First-principles data

Ge₇Si (space group Cm), shear strain of +2.25% between the [100] and [010] directions
functional: DFT (PBEsol)
elastic strain energy: 1.500 meV/atom
tangential stress: 0.952 GPa

RbKTl2S2 (space group Pm)
functional: HSE06 hybrid DFT
remark: doubtful: it includes the strain energy of another functional's geometry
formation energy referenced to the P3m1 phases of RbTlS and KTlS: 1.183 meV/atom

Zr₂AuZn intermetallic (space group P4/mmm)
functional: DFT (PBEsol)
formation enthalpy: -0.4 eV atom⁻¹

Hf₃Pd intermetallic (space group P4/mmm)
functional: DFT (PBEsol)
atomic volume: 19 Å^3/atom

TiSnPt3Se10 (space group P3m1), at 1.5 GPa
functional: r²SCAN+D3(BJ)
atomic volume: 21 Å^3/atom

In₂AlPAs₂ (space group Cm)
functional: M06-SX
m_e*: 0.09 m₀

Mn₂AlB₂ MAB phase (space group Cmmm), uniaxial [100] strain of -1%
functional: DFT (PBEsol)
remark: without LO-TO splitting
maximum zone-center phonon frequency (no LO-TO splitting): 935 cm⁻¹

Pd₃Au intermetallic (space group I4/mmm)
functional: HSE06 hybrid DFT
remark: doubtful: it includes the strain energy of another functional's geometry
formation enthalpy: -0.1 eV atom⁻¹

L12 FePt₃, +1.6% equibiaxial strain in (001)
functional: MEAM (force field)
remark: not the ground state
elastic strain energy: 4.673 meV/atom
half-trace of the in-plane stress tensor (compression negative): 3.126 GPa

Cd₃HgSSe₃ (space group Amm2)
functional: DFT-LDA
shear modulus (VRH average): 13.93 GPa
modulus of elasticity (Hill average): 39.08 GPa
Poisson's ratio (Voigt–Reuss–Hill average): 0.403
polycrystalline longitudinal elastic wave velocity v_l: 3.660 km s⁻¹
transverse acoustic velocity v_T in polycrystalline form: 1.476 km s⁻¹
θ_D from elastic constants: 167.6 K

AlSiAs (space group Cm)
functional: DFT (PBEsol)
highest Gamma-point phonon wavenumber of the calculated cell: 466.2 cm⁻¹

Ba2LaBiO6 (space group Fm-3m)
functional: DFT (PBEsol)
atomic volume: 17 Å^3/atom

barium lanthanum selenide (BaLa₂Se₃) (space group P3̄m1)
functional: PET-MAD-S 1.6 (machine-learned potential)
C44: 44.59 GPa
Poisson's ratio (Voigt–Reuss–Hill average): 0.288
polycrystalline longitudinal elastic wave velocity v_l: 4.178 km s⁻¹
transverse acoustic velocity v_T in polycrystalline form: 2.281 km s⁻¹
θ_D from elastic constants: 242.1 K

Al2AsBi (space group I-42d)
functional: PET-MAD-S 1.6 (machine-learned potential)
remark: without LO-TO splitting
maximum zone-center phonon frequency (no LO-TO splitting): 354 cm⁻¹

LiYCl4 (space group C2/m)
functional: vdW-DF-cx
atomic volume: 24 Å^3/atom

LaIn intermetallic (space group Cmcm)
functional: LAK
remark: doubtful: it includes the strain energy of another functional's geometry
formation enthalpy: -0.6 eV atom⁻¹

NbWMo₄ intermetallic (space group Cmmm)
functional: HSE06 hybrid DFT
formation enthalpy: -0.1 eV atom⁻¹

HfTaAl₂ intermetallic (space group P4/mmm)
functional: r2SCAN meta-GGA
lattice parameter a: 4.112 Å
lattice parameter c: 4.141 Å
ρ: 9.805 g/cm³
mean distance to the closest neighbouring atom: 2.908 Å

Mg2ZnBe3As3H3 (space group R3)
functional: DFT (PBEsol)
atomic volume: 13 Å^3/atom

magnesium cadmium sulfide (Mg₂Cd₃S₅) (space group I4̄m2), keeping the Mg₂Cd₃Se₅ lattice
functional: DFT-LDA
computed minimum direct band gap: 1.343 eV

ZrNbCGa (space group P3̄m1)
functional: DFT (PBEsol)
electron-phonon resistivity at 300 K: 36 μΩ cm

Be₂Zn₄S₂Te₃Se (space group C2)
functional: r2SCAN meta-GGA
atomic volume: 22 Å^3/atom

La₂Co₄B₂SiGe (space group Amm2)
functional: r2SCAN meta-GGA
formation enthalpy: -0.5 eV atom⁻¹

Cu₂B₂STe₂Se (space group C2)
functional: PET-MAD-S 1.6 (machine-learned potential)
formation enthalpy: -0.1 eV atom⁻¹

aluminum antimonide (AlSb) (space group F4̄3m)
functional: DFT (PBEsol)
atomic volume: 29 Å^3/atom
experiment: volume 28.86 Å³/atom (diffraction)

cesium calcium scandium fluoride (CsCaScF₆) (space group P6̄)
functional: DFT (PBEsol)
atomic volume: 14 Å^3/atom

tin germanide (SnGe₄) (space group Imma)
functional: HSE06 hybrid DFT
atomic volume: 25 Å^3/atom

scandium indium oxide (ScInO₃) (space group Pna2₁)
functional: r2SCAN meta-GGA
atomic volume: 12 Å^3/atom

barium tantalum niobium oxide (BaTaNbO₆) (space group Cm)
functional: r2SCAN meta-GGA
remark: without LO-TO splitting
maximum zone-center phonon frequency (no LO-TO splitting): 850 cm⁻¹

In4Ga3N7 (space group R3m)
functional: HSE06 hybrid DFT
computed minimum direct band gap: 1.044 eV

CsVBr6 (space group C2/m)
functional: r²SCAN+rVV10
remark: doubtful: it includes the strain energy of another functional's geometry
formation enthalpy: -1.3 eV atom⁻¹

NbGa intermetallic (space group Cmcm), biaxially strained by -1.5% in the (010) plane, cell otherwise fixed
functional: HSE06 hybrid DFT
computed VBM–CBM gap: 0.0 eV